First-principles data

Task: estimate the SevenNet-l3i5 (machine-learned potential) result for TaSbSe$_5$ (No. 63).
Answer: formation energy -0.04 eV per atom

Q: What does r²SCAN give for Ni3AuIn2 (P-3m1) (remark: doubtful: it includes the strain energy of another functional's geometry)?
A: The formation energy is -0.11 eV per atom.

Q: What does WC give for LiFeMnO$_4$ (No. 74) (remark: doubtful: it includes the strain energy of another functional's geometry)?
A: The formation energy is -1.64 eV per atom.

Task: estimate the PBE result for ZrZn$_2$Al (No. 123).
Answer: formation energy -0.40 eV per atom

Q: What does PBE+SOC give for cubic perovskite cesium calcium fluoride (No. 221)?
A: The formation energy is -3.74 eV per atom.

Task: estimate the PET-OMat-S (machine-learned potential) result for cubic perovskite potassium germanium iodide.
Answer: formation energy -0.85 eV per atom

Task: estimate the PBE+D3(BJ) result for TaMoS$_2$Se$_2$ (No. 187).
Answer: formation energy -0.94 eV per atom

Task: estimate the MACE-MPA-0+D3(BJ) (machine-learned potential) result for BaSrHfTiO6 (Pmmm).
Answer: formation energy -3.47 eV per atom

Q: What does PBEsol give for W$_2$ZrN$_3$ (No. 71)?
A: The formation energy is -0.65 eV per atom.

Q: What does PBE give for Ni2In3 (P-3m1)?
A: The formation energy is -0.16 eV per atom.
As measured, Ni2In3 (P-3m1) has a formation enthalpy of -104 kJ/mol (at 298 K).

Q: What does AM05 give for Ba2TiSnO6 (P4/mmm) (remark: doubtful: it includes the strain energy of another functional's geometry)?
A: The formation energy is -2.72 eV per atom.

Task: estimate the PBEsol result for WTeReSe$_9$ (No. 156).
Answer: formation energy 0.14 eV per atom

Task: estimate the LDA result for MoAsI (P-6m2).
Answer: formation energy 0.01 eV per atom

Q: What does LDA give for CuGeAl$_2$Se$_5$ (No. 156)?
A: The formation energy is -0.53 eV per atom.

Task: estimate the PBEsol result for ScAlO$_3$ (scandium aluminate) (No. 161).
Answer: formation energy -3.36 eV per atom

Task: estimate the SevenNet-l3i5 (machine-learned potential) result for TaMoCSi (No. 160).
Answer: formation energy -0.36 eV per atom

Task: estimate the r²SCAN result for Au5Ga (R32) (remark: doubtful: it includes the strain energy of another functional's geometry).
Answer: formation energy -0.03 eV per atom

Q: What does PBE give for PbSi$_9$ (No. 160)?
A: The formation energy is 0.16 eV per atom.

Task: estimate the PBE+U result for GdNi$_4$Sn$_2$ (No. 136).
Answer: formation energy -0.28 eV per atom

Q: What does PBEsol give for CoPt3Ni4Si8 (Cm)?
A: The formation energy is -0.66 eV per atom.

Task: estimate the PBEsol result for WBiO$_4$ (No. 88).
Answer: formation energy -1.68 eV per atom

Task: estimate the PET-OMat-S (machine-learned potential) result for SbVTe$_4$ (No. 187) (remark: doubtful: it includes the strain energy of another functional's geometry).
Answer: formation energy -0.04 eV per atom

Task: estimate the SevenNet-0 (machine-learned potential) result for Ta$_3$Co$_3$Ge$_2$Si (No. 174).
Answer: formation energy -0.47 eV per atom

Task: estimate the LAK result for AuCuSn2 (R3) (remark: doubtful: it includes the strain energy of another functional's geometry).
Answer: formation energy 0.08 eV per atom